Simulation summary

According to GGA-PBEsol, Hf2WVO8 in Cmmm (-1% biaxial strain in the (100) plane) has a density of electronic states g(E) within roughly 0.4 eV on either side of the Fermi level of 0.495 states/eV per atom, a spin polarisation near the Fermi level of 57.77 %, a max. atomic spin moment ms of 1.665 Bohr magnetons, an E_strain of 3.845 meV atom⁻¹ and an avg. in-plane stress (+ = tension) of -5.439 GPa. At the PET-OMAD-S (machine-learned potential) level, Pb7Ge3Sn4 in R3m (at 1.5 GPa) shows a volume per atom of 33.9 Å³/atom. At the GGA-PBEsol level, AlCsSe2 in Fd-3m shows a theoretical density of 3.458 g/cm³, a mean NN distance of 2.843 Å, a lattice parameter a of 10.69 Å and an average distance from the Se site to its 2 nearest neighbors of 2.314 Å. At the RPBE level, GaP in R-3m shows an arithmetic mean of the Voigt and Reuss shear moduli of 46.39 GPa, a VRH Young's modulus of 112.5 GPa and a relative energy vs. the Pa-3 polymorph of -50.22 meV atom⁻¹. In experiments on GaP (F-43m), the shear modulus is 56.5 GPa and the Young's modulus is 140 GPa. At the PET-OMAD-S (machine-learned potential) level, InAl2Sb3 in P3m1 shows an elastic stiffness coefficient c44 of 21.64 GPa, a Poisson's ratio (Voigt–Reuss–Hill average) of 0.271, a HV (empirical estimate) of 3.796 GPa, a longitudinal sound speed in the polycrystalline material of 4.083 km s⁻¹, a vt (polycrystal) of 2.290 km s⁻¹ and a Debye characteristic temperature from elastic data of 242.0 K. According to PET-MAD-S 1.6+D3(BJ) (machine-learned potential), ordered Mg2Si0.5Ge0.5 in P4/mmm (+1.5% uniaxial strain along [100]) (remark: without LO-TO splitting) has an ω_max(Γ) of 347 cm⁻¹. At the GGA-PBEsol level, CZr in Fm-3m (on the lattice of TaC) shows a calculated band gap of 0.00 eV. According to r2SCAN meta-GGA, Ag5Li3O4 in C2/m has a vt (polycrystal) of 1.360 km s⁻¹ and a Debye characteristic temperature from elastic data of 187.1 K. At the HSE06@PBE level, CdO6PtSr3 in R-3c shows a calculated band gap of 3.47 eV. According to r2SCAN meta-GGA, N5Nb2Ti3 in I4/mmm has a density of electronic states g(E) within roughly 0.2 eV on either side of the Fermi level of 0.425 states/eV per atom. According to r2SCAN+SOC, a two-dimensional crystal of Cl2NPSn2 has a calculated band gap of 0.96 eV. At the GLLB-SC level, AsK2SbSn2 in P3m1 (-2% uniaxial strain along [1-100]) shows a calculated band gap of 0.57 eV. At the MACE-MPA-0 (machine-learned potential) level, CoMnRh6 in P-6m2 shows an arithmetic mean of the Voigt and Reuss shear moduli of 100.0 GPa, a VRH Young's modulus of 259.6 GPa, an elastic stiffness coefficient c11 of 395.0 GPa, an elastic stiffness coefficient c12 of 152.0 GPa, an elastic stiffness coefficient c13 of 122.8 GPa and an elastic stiffness coefficient c33 of 345.1 GPa. According to DFT-LDA, Cu4In6K in P-6m2 has a frequency of the lowest Γ-point optical mode (negative values denote imaginary frequencies) of 50.79 cm⁻¹. According to HSE06@PBE, Al3AsP2 in P3m1 has a calculated minimum direct energy gap of 3.258 eV. According to r2SCAN+D3(BJ), MgGeP2 in R-3m has a calculated band gap of 0.00 eV. Measurements on MgGeP2 (sphalerite, F-43m) find a band gap of 2.0 eV. According to HSE06@PBE, BaAl2HfO6 in P4/mmm (at 20 GPa) has a calculated minimum direct energy gap of 4.444 eV. According to r2SCAN meta-GGA, Ba4O6Pd in R-3c has a hole conductivity effective mass (directional harmonic mean) of 1.380 mₑ. At the GGA-PBE level, CaPbSn2O6 in Amm2 shows a formation enthalpy of -1.72 eV/atom. At the DFT-LDA level, CW in P63mc (+2.4% biaxial strain in the (0001) plane) shows a lattice parameter a of 3.609 Å, a lattice parameter c of 8.437 Å, a theoretical density of 13.67 g/cm³, a mean NN distance of 2.063 Å, a min. C–1NN distance of 2.039 Å and a longest center-to-vertex distance in the C coordination polyhedron of 2.124 Å. Measurements on unstrained CW (P-6m2) find a density of 15.7 g/cm³ (pore-free). At the MACE-MPA-0 (machine-learned potential) level, Ba2TiNbO6 in P4/mmm shows a frequency of the lowest Γ-point optical mode (negative values denote imaginary frequencies) of -98.79 cm⁻¹. According to GGA-PBEsol, Hg4S2SeTe in P3m1 (P3m1 order with 30% unlike pairs) has a theoretical density of 7.795 g/cm³, a mean NN distance of 2.604 Å, a lattice parameter a of 4.316 Å and a lattice parameter c of 28.34 Å. According to GGA-PBEsol, CuAu-ordered CuInS2 in P-4m2 (+2% uniaxial strain along [100], other dimensions held) (remark: without LO-TO splitting) has an ω_max(Γ) of 294 cm⁻¹. When unstrained CuInS2 (I-42d) is measured, the highest zone-centre phonon is 328 cm⁻¹ (infrared spectroscopy). According to HSE06 hybrid DFT, a sheet of SnGeSSe3 has a calculated band gap of 0.93 eV.